r2SCAN+D3(BJ) predicts that SbAs3Te6 (P21/m) has a lattice constant a of 12.10 Å, a lattice constant b of 4.081 Å and a lattice constant c of 13.21 Å.
DFT-PBEsol gives NiCo7Ru4 (P3m1) a lattice constant a of 2.578 Å and a lattice constant c of 23.97 Å.
DFT (r2SCAN) predicts that a Te-for-As substitution (Te_As) (next to 4 Ga) in AlGa4P3As2 (Cm) (1 of 6 replaced) has a lattice constant a of 13.09 Å, a lattice constant b of 3.959 Å, a lattice constant c of 9.628 Å, a mean distance from the doped site to its 4 nearest neighbours of 2.682 Å and a change in volume per atom of 1.800 %.
DFT (r2SCAN) gives a Si-for-N substitution (Si_N) (site 2 of 2) in ScY5N6 (C2/m) (1 of 24 replaced) a lattice constant a of 5.978 Å, a lattice constant b of 10.35 Å, a lattice constant c of 5.971 Å, a mean distance from the doped site to its 6 nearest neighbours of 2.632 Å and a change in volume per atom of 2.700 %.
DFT (r2SCAN) predicts that a Be-for-Sn substitution (Be_Sn) in Sn2Ru (I4/mcm) (1 of 16 replaced) has a lattice constant a of 6.341 Å, a lattice constant c of 5.770 Å, a mean distance from the doped site to its 15 nearest neighbours of 3.235 Å and a change in volume per atom of -1.271 %.
DFT-PBEsol predicts that PbRhCe (P-62m) has a lattice constant a of 7.540 Å, a lattice constant c of 4.011 Å, a density of 11.36 g/cm³, a mean distance to the nearest neighbour of 2.884 Å and a shortest distance between two atoms of 2.793 Å. Experimentally, it has a = 7.671, c = 4.027 Å.
DFT (r2SCAN) gives a Sb-for-Al substitution (Sb_Al) in AlTi4N3 (P63/mmc) (16.7% Sb doping) a lattice constant a of 2.996 Å, a lattice constant c of 23.40 Å, a mean distance from the doped site to its 12 nearest neighbours of 2.919 Å and a change in volume per atom of 0.668 %.
hybrid DFT (HSE06) predicts that a N-for-O substitution (N_O) (next to 1 Ga and 2 Ta) in TaGaO4 (Cmmm) (1 of 16 replaced) has a lattice constant a of 6.465 Å, a lattice constant b of 6.692 Å, a lattice constant c of 3.037 Å, a mean distance from the doped site to its 3 nearest neighbours of 2.048 Å and a change in volume per atom of 0.590 %.